{"formula": "K2TlCl3", "sg": "Immm", "case": "+0.5% biaxial strain parallel to (100)", "xc": "SevenNet-0 (machine-learned potential)", "volume [Å³/atom]": 33.2}
{"formula": "H3SBr", "sg": "R3m", "case": "uniaxial [1-100] strain of +1.5%", "xc": "r²SCAN+D3(BJ)", "remark": "doubtful: it relaxed to a cell whose proportions differ from the given one's by over 8%", "volume [Å³/atom]": 15.0}
{"formula": "Ni5SiAs", "sg": "P4/mmm", "case": "uniaxial [001] strain of +0.5%", "xc": "hybrid DFT (HSE06)", "volume [Å³/atom]": 11.5}
{"formula": "27R-SiC", "sg": "R3m", "case": "+1.6% biaxial strain parallel to (0001)", "xc": "GFN1-xTB (tight binding)", "volume [Å³/atom]": 11.6, "experiment": "unstrained SiC (27-layer polytype, R3m): volume = 10.34 Å³/atom (diffraction)"}